Relaxed structures from a DFT study of AlAs (F-43m) with Mg on 1.56% of the Al sites (3.4×10²⁰ cm⁻³); periodic array of neutral dopants, at the undoped r2SCAN lattice

They can include metastable forms, forms that only their symmetry keeps from distorting, and reference structures, such as a clean host or a free molecule. Many lattices were held, and may come from another functional.

A doped cell (63 Al, 64 As and 1 Mg atoms), relaxed in r2SCAN on the undoped crystal's lattice:
128
Lattice="0 11.3574 11.3574 11.3574 0 11.3574 11.3574 11.3574 0" pbc="T T T"
Mg 0 0 0
Al 2.844 2.844 0.019
Al 8.514 8.514 0.019
As 4.271 4.271 1.42
As 7.087 7.087 1.42
As 1.475 1.475 1.475
As 9.882 9.882 1.475
Al 2.844 0.019 2.844
Al 0.019 2.844 2.844
Al 5.678 2.84 2.84
Al 2.84 5.678 2.84
Al 8.518 5.68 2.84
Al 5.68 8.518 2.84
Al 11.339 8.514 2.844
Al 8.514 11.339 2.844
As 4.271 1.42 4.271
As 1.42 4.271 4.271
As 7.099 4.259 4.259
As 4.259 7.099 4.259
As 9.937 7.087 4.271
As 7.087 9.937 4.271
As 12.777 9.938 4.254
As 9.938 12.777 4.254
Al 2.84 2.84 5.678
Al 8.518 2.84 5.68
Al 5.679 5.679 5.679
Al 2.84 8.518 5.68
Al 8.518 8.518 5.678
Al 14.194 8.521 5.676
Al 11.357 11.357 5.672
Al 8.521 14.194 5.676
As 7.087 1.42 7.087
As 4.259 4.259 7.099
As 9.937 4.271 7.087
As 1.42 7.087 7.087
As 7.099 7.099 7.099
As 12.779 7.099 7.099
As 4.271 9.937 7.087
As 9.938 9.938 7.098
As 15.616 9.936 7.099
As 7.099 12.779 7.099
As 12.776 12.776 7.098
As 9.936 15.616 7.099
Al 8.514 0.019 8.514
Al 5.68 2.84 8.518
Al 11.339 2.844 8.514
Al 2.84 5.68 8.518
Al 8.518 5.678 8.518
Al 14.194 5.676 8.521
Al 0.019 8.514 8.514
Al 5.678 8.518 8.518
Al 11.357 8.517 8.517
Al 17.039 8.521 8.521
Al 2.844 11.339 8.514
Al 8.517 11.357 8.517
Al 14.197 11.358 8.517
Al 5.676 14.194 8.521
Al 11.358 14.197 8.517
Al 8.521 17.039 8.521
As 9.882 1.475 9.882
As 7.087 4.271 9.937
As 12.777 4.254 9.938
As 4.271 7.087 9.937
As 9.938 7.098 9.938
As 15.616 7.099 9.936
As 1.475 9.882 9.882
As 7.098 9.938 9.938
As 12.777 9.938 9.938
As 18.461 9.938 9.938
As 4.254 12.777 9.938
As 9.938 12.777 9.938
As 15.617 12.776 9.938
As 7.099 15.616 9.936
As 12.776 15.617 9.938
As 9.938 18.461 9.938
Al 8.514 2.844 11.339
Al 2.844 8.514 11.339
Al 11.357 5.672 11.357
Al 8.517 8.517 11.357
Al 14.197 8.517 11.358
Al 5.672 11.357 11.357
Al 11.357 11.357 11.357
Al 17.043 11.357 11.357
Al 8.517 14.197 11.358
Al 14.197 14.197 11.357
Al 11.357 17.043 11.357
Al 17.036 17.036 11.36
As 9.938 4.254 12.777
As 7.099 7.099 12.779
As 12.776 7.098 12.776
As 4.254 9.938 12.777
As 9.938 9.938 12.777
As 15.617 9.938 12.776
As 7.098 12.776 12.776
As 12.777 12.777 12.777
As 18.461 12.777 12.777
As 9.938 15.617 12.776
As 15.616 15.616 12.779
As 12.777 18.461 12.777
Al 8.521 5.676 14.194
Al 5.676 8.521 14.194
Al 11.358 8.517 14.197
Al 8.517 11.358 14.197
Al 14.197 11.357 14.197
Al 11.357 14.197 14.197
Al 17.039 14.194 14.194
Al 14.194 17.039 14.194
As 9.936 7.099 15.616
As 7.099 9.936 15.616
As 12.776 9.938 15.617
As 9.938 12.776 15.617
As 15.616 12.779 15.616
As 12.779 15.616 15.616
As 18.456 15.616 15.616
As 15.616 18.456 15.616
Al 8.521 8.521 17.039
Al 11.357 11.357 17.043
Al 17.036 11.36 17.036
Al 14.194 14.194 17.039
Al 11.36 17.036 17.036
Al 17.036 17.036 17.036
Al 22.712 17.036 17.036
Al 17.036 22.712 17.036
As 9.938 9.938 18.461
As 12.777 12.777 18.461
As 15.616 15.616 18.456
As 18.456 18.456 18.456
Al 17.036 17.036 22.712
